Simulation summary

When ordered Sc2In0.5Ga0.5 (P-6m2) is calculated with MACE-MPA-0 (machine-learned potential), the mean atomic volume is 22.1 Å³ per atom.

When the (10-10) surface of TiO (P-62m) (7.1 Å film) is calculated with DFT-LDA, the mean density of states in a window of roughly ±0.2 eV centred on E_F is 0.723 states/eV per atom.

When a (0 1 0) slab of Ga3PSb2 (Imm2) (12.7 Å thick layer) is calculated with SCAN, the conduction band minimum below the vacuum level is 4.33 eV.

We ran HSE06@PBE on an isolated sheet of alpha-GeSe (layer count 3) and found that its IP is 4.80 eV. Experiment gives GeSe (orthorhombic layered, Pnma) an ionisation energy of 5.48 eV (XPS).

We ran DFT (r2SCAN) on a (0 1 0) slab of monoclinic Li2ZrO3 (C2/c) (13.6 Å thick layer) and found that its conduction band minimum below the vacuum level is 2.24 eV.

We ran DFT (r2SCAN) on substitutional P on the N site (site 6 of 6) in Hf2ZrTa3N6 (P3m1) (1 in every 24 substituted) and found that its energy of substitution is 3.73 eV.

When ordered Hf0.5Zr0.5 (P-6m2) is calculated with DFT (PBEsol), the mean density of states in a window of roughly ±0.2 eV centred on E_F is 0.909 states/eV per atom and the average Fermi velocity is 3.044 10⁵ m/s.

When a (0 1 0) slab of PtPdGe2 (Pmn2_1) (11.4 Å thick layer) is calculated with DFT (PBE), the specific surface energy is 1.29 J m⁻².

We ran DFT (PBE) on PdAu (P4/nmm) and found that its ΔE_f is -0.05 eV per atom.

When CaMgGe2Si2 (R3m) is calculated with PET-OMat-S (machine-learned potential), the bulk modulus B_0 is 55 GPa.

We ran MACE-MPA-0 (machine-learned potential) on Hf3Zr2C2N3 (R3m) and found that its modulus of rigidity (Hill average) is 167.7 GPa, its VRH Young's modulus is 417.7 GPa, its c11 is 492.0 GPa, its c12 is 157.6 GPa, its c13 is 171.8 GPa and its c33 is 472.8 GPa.

We ran r²SCANh on substitutional C on the N site (next to 1 Si) in ZnSiN2 (R3m) (-1.2% biaxial strain in the (0001) plane (indexed on the ordered cell), 12.5% C doping) (remark: doubtful: the moment doesn't fit the electron count, so bands are partly filled on this k-mesh) and found that its theoretical largest gap near E_F is 0.287 eV, its theoretical occupied-unoccupied gap is 0.000 eV, its net μ_spin per cell is 0.778 μB and its maximum spin magnetic moment on a single atom is 0.245 μB.

When Ga substituting for Ge in alpha-quartz GeO2 (P3121) (11.1% Ga) is calculated with hybrid DFT (HSE06), the net μ_spin per cell is 1 μB.

When a (1 0 1) slab of NiIn2 (I4/mcm) (8.4 Å thick layer) is calculated with DFT (r2SCAN) (remark: doubtful), the mean density of states in a window of roughly ±0.2 eV centred on E_F is 0.530 states/eV per atom.

When a neutral Ti vacancy in ordered Hf0.2Ti0.8N (I4/m) (30-atom host supercell) is calculated with DFT (PBE), the mean density of states in a window of roughly ±0.4 eV centred on E_F is 0.353 states/eV per atom.

When the (001) surface of ZrSi2 (Cmcm) (5.5 Å film) is calculated with DFT (PBE), the ⟨d_NN⟩ is 2.544 Å, the film thickness (nucleus to nucleus) is 3.858 Å and the min. internuclear distance is 2.376 Å.